DFT results

| formula | space group | case | functional | remark | result | expt. |
|---|---|---|---|---|---|---|
| orthorhombic BaNiSTe | Pmm2 | - | PBEsol | - | longest Te–neighbour distance in the first coordination sphere 2.535 angstrom | - |
| ZrNbN2 | Imma | - | SCAN | doubtful: it includes the strain energy of another functional's geometry | ΔE$_f$ -1.51 eV per atom | - |
| monoclinic Si$_4$GeC$_2$Sn | Cm | - | PBE | - | ΔE$_f$ 0.50 eV per atom | - |
| TaMoS4 | P-6m2 | +3% biaxial strain in the (0001) plane, other dimensions held | PBE+D3(BJ) | - | mean distance to the closest neighbouring atom 2.457 angstrom; distance from tantalum to the closest atom in its first coordination shell 2.473 angstrom; longest Ta–neighbour distance in the first coordination sphere 2.473 angstrom | - |
| YRe2SiC | Cmcm | +1% biaxial strain in the (001) plane | PET-OMat-S (machine-learned potential) | - | mean atomic volume 15.9 Å³/atom | - |
| orthorhombic Mo$_3$VS$_8$ | Imm2 | - | r²SCAN+D3(BJ) | - | mean atomic volume 17.6 Å³/atom | - |
| tetragonal GaAl$_7$As$_8$ | P$\bar{4}$m2 | +3% isotropic strain within the (001) plane | GFN1-xTB (tight binding) | - | strain energy 8.546 meV/atom; average in-plane stress (tensile positive) 1.981 GPa | - |
| tetragonal NiPt | P4/mmm | same cell size and shape as NiFe | r2SCAN | doubtful | C$_{44}$ 219.1 GPa; ν (Hill average) 0.340; polycrystalline longitudinal elastic wave velocity v$_l$ 6.314 km/s; polycrystalline transverse sound velocity 3.107 km/s; elastic-constant Debye temperature T$_D$ 465.0 K | - |
| rhombohedral H$_2$TiTeO$_6$ | R$\bar{3}$ | same cell size and shape as H$_2$HfTeO$_6$ | PW91 | - | theoretical band gap E$_g$ 1.48 eV | - |
| orthorhombic Ba$_2$CaMn$_3$O$_9$ | Cmm2 | - | PBE+U | - | net magnetic moment μ 0.61 μ_B/atom | - |
| cubic Mg$_3$ZnO$_4$ | P$\bar{4}$3m | -1.5% isotropic strain within the (001) plane | rigid-ion Morse (force field) | - | strain energy 1.190 meV/atom; average in-plane stress (tensile positive) -1.103 GPa | - |
| InAs | Immm | - | PBEsol | - | DOS near E$_F$ (about ±0.4 eV) 0.516 states/eV per atom | - |
| thenardite (Na2SO4) | Fddd | +3% biaxial strain in the (001) plane, other dimensions held | r2SCAN | doubtful | directionally averaged hole effective mass (harmonic mean) 6.867 m_0 | - |
| Mn3Sn | P63/mmc | spins alternating (0001) planes | PBEsol | - | mean atomic volume 13.3 Å³/atom | - |
| rhombohedral TiVO$_3$ | R$\bar{3}$ | - | PBE | - | highest spin magnetic moment among all atomic sites 1.567 μ_B | - |
| cubic Sr$_3$AsSb | Pm$\bar{3}$m | pressurized to 2 GPa | GW (G₀W₀@PBEsol) | - | theoretical band gap E$_g$ 0.74 eV | - |
| Ni4GeSi3 | Pm | - | SevenNet-0 (machine-learned potential) | - | mean atomic volume 12.6 Å³/atom | - |
| trigonal GeVCSn | P3m1 | same cell size and shape as GeSiCSn | LAK | - | net magnetic moment μ 0.25 μ_B/atom | - |
| hexagonal-diamond Ge | P63/mmc | -0.75% biaxial strain in the (0001) plane | SevenNet-l3i5 (machine-learned potential) | without LO-TO splitting | highest Γ-point phonon frequency 223 1/cm | unstrained Ge (4-layer polytype, P63/mmc): highest zone-centre phonon 299 cm⁻¹ (powder, Raman) |
| RuCoAl2 | Fm-3m | -2.4% uniaxial strain along [111], other dimensions held | PBE | - | mean distance to the closest neighbouring atom 2.476 angstrom; distance from ruthenium to the closest atom in its first coordination shell 2.490 angstrom; longest Ru–neighbour distance in the first coordination sphere 2.532 angstrom | - |
| SnMgO2 | P4mm | - | r²SCAN+D3(BJ) | - | mean atomic volume 17.2 Å³/atom | - |
| hexagonal graphite (C) | - | +2% isotropic strain within the (0001) plane | GFN1-xTB (tight binding) | - | mean atomic volume 8.9 Å³/atom | unstrained C (P63/mmc): volume 8.82 Å³/atom (diffraction) |
| cubic MnAu | Pm$\bar{3}$m | - | PBEsol | not the ground state | density ρ 13.16 g/cc; mean distance to the closest neighbouring atom 2.743 angstrom; a 3.168 angstrom; mean bond length between the Au site and its 8 nearest neighbours 2.743 angstrom | a = 3.255 Å (β, CsCl type) |
| SnSiC2 | P63mc | - | SevenNet-l3i5 (machine-learned potential) | - | lowest q = 0 optical phonon frequency ν$_{opt}$ (minus sign if imaginary) 78.88 1/cm | - |